DFT results

At the PBEsol+D3 level, the (110) surface of ordered Sn0.5Ge0.5O2 (I41md) (9.4 Å film) shows a valence band maximum below the vacuum level of 7.97 eV.

At the DFT (PBEsol) level, the (110) surface of orthorhombic tridymite (silica) (C2221) (13.1 Å film) shows a valence band maximum below the vacuum level of 6.53 eV. In the lab, SiO2 (amorphous) shows an ionisation energy of 9.4 eV.

According to DFT-LDA, the (11-20) surface of Hg2AsI (R3m) (6.7 Å film) has a valence band maximum below the vacuum level of 5.65 eV.

At the vdW-DF2 level, the (100) surface of matlockite-type SrFCl (P4/nmm) (6.2 Å film) shows a valence band maximum below the vacuum level of 7.08 eV.

According to DFT (PBEsol), the (11-20) surface of ScGaO3 (R3c) (5.2 Å film) has a valence band maximum below the vacuum level of 6.59 eV.

According to HSE06@PBE, a sheet of PbSnO2 (P21/m) (1 layer) has a valence band maximum below the vacuum level of 5.33 eV.

At the revPBE level, the (010) surface of ordered Hf0.5Ti0.5S2 (Pc) (6.2 Å film) shows a valence band maximum below the vacuum level of 6.43 eV.

According to DFT-LDA, the (10-10) surface of wurtzite AlAs (P63mc) (3.4 Å film) has a valence band maximum below the vacuum level of 5.81 eV. As measured, AlAs (F-43m) has an ionisation energy of 6 eV.

At the HSE06 hybrid DFT level, a sheet of GST124 (GeSb2Te4) (R3m) (1 layer) (remark: doubtful) shows a valence band maximum below the vacuum level of 5.35 eV.

According to DFT (PBE), the (010) surface of sinoite (disilicon dinitride oxide) (11.1 Å film) has a valence band maximum below the vacuum level of 6.59 eV.

At the PBE0@PBE level, a sheet of In2AlGaSe2Te2 (remark: doubtful) shows a valence band maximum below the vacuum level of 5.76 eV.

According to DFT-LDA, a sheet of ordered GeS0.5Se0.5 (P21/m) (1 layer) has a valence band maximum below the vacuum level of 4.45 eV. Measurements on GeS0.5Se0.5 (alloy, Pnma) find an ionisation energy of 5.6 eV (XPS).